Calculated properties

DFT (PBEsol) gives AuCNS (No. 186) (remark: without LO-TO splitting) a highest phonon wavenumber at q = 0 (without LO–TO splitting) of 2189 cm^-1.
DFT (PBE) predicts that rock-salt RbBr (No. 225) (remark: without LO-TO splitting) has a highest phonon wavenumber at q = 0 (without LO–TO splitting) of 76 cm^-1. Measurements on RbBr (Fm-3m) find a highest zone-centre phonon of 88 cm⁻¹ (film, far-infrared transmission).
rigid-ion Morse (force field) predicts that Ba2SrZr3O9 (No. 25) (remark: doubtful; without LO-TO splitting) has a highest phonon wavenumber at q = 0 (without LO–TO splitting) of 880 cm^-1.
PET-OMat-S+D3(BJ) (machine-learned potential) gives ordered Zn0.5Cd0.5Ga2Se4 (No. 5) (remark: without LO-TO splitting) a highest phonon wavenumber at q = 0 (without LO–TO splitting) of 263 cm^-1.
PET-OMAD-S+D3(BJ) (machine-learned potential) predicts that BiSbSeTe2 (No. 160) (+0.75% isotropic strain within the (0001) plane) (remark: without LO-TO splitting) has a highest phonon wavenumber at q = 0 (without LO–TO splitting) of 168 cm^-1.
SevenNet-l3i5 (machine-learned potential) predicts that Ti3NbCo8 (No. 160) (remark: without LO-TO splitting) has a highest phonon wavenumber at q = 0 (without LO–TO splitting) of 331 cm^-1.
PBE+D3(BJ) predicts that Sb2SSeTe (No. 160) (remark: without LO-TO splitting) has a highest phonon wavenumber at q = 0 (without LO–TO splitting) of 212 cm^-1.
MACE-MPA-0 (machine-learned potential) predicts that CaMg4Ta (No. 187) (remark: without LO-TO splitting) has a highest phonon wavenumber at q = 0 (without LO–TO splitting) of 318 cm^-1.
DFT (PBEsol) gives 1T-RhTe2 (P-3m1) (-2.4% biaxial strain in the (0001) plane) (remark: without LO-TO splitting) a highest phonon wavenumber at q = 0 (without LO–TO splitting) of 202 cm^-1.
SevenNet-l3i5 (machine-learned potential) predicts that NaAu2N (No. 123) (remark: without LO-TO splitting) has a highest phonon wavenumber at q = 0 (without LO–TO splitting) of 588 cm^-1.
PBE+D3(BJ) gives ZnSiN2 (No. 160) (remark: without LO-TO splitting) a highest phonon wavenumber at q = 0 (without LO–TO splitting) of 1006 cm^-1.
PET-OMat-S (machine-learned potential) gives ordered Sc0.5Ga0.5BN2 (No. 111) (remark: without LO-TO splitting) a highest phonon wavenumber at q = 0 (without LO–TO splitting) of 860 cm^-1.
MACE-MPA-0 (machine-learned potential) predicts that Na2Li2OS (No. 166) (remark: without LO-TO splitting) has a highest phonon wavenumber at q = 0 (without LO–TO splitting) of 400 cm^-1.
DFT (PBE) predicts that ordered HgS0.25Se0.25Te0.5 (No. 156) (remark: without LO-TO splitting) has a highest phonon wavenumber at q = 0 (without LO–TO splitting) of 220 cm^-1.
PET-OMat-S+D3(BJ) (machine-learned potential) predicts that ordered In0.75Ga0.25Se0.75S0.25 (No. 156) (+2.4% isotropic strain within the (0001) plane) (remark: without LO-TO splitting) has a highest phonon wavenumber at q = 0 (without LO–TO splitting) of 260 cm^-1.
revTPSS gives rock-salt TiC (No. 225) (P = 6 GPa) (remark: without LO-TO splitting) a highest phonon wavenumber at q = 0 (without LO–TO splitting) of 577 cm^-1.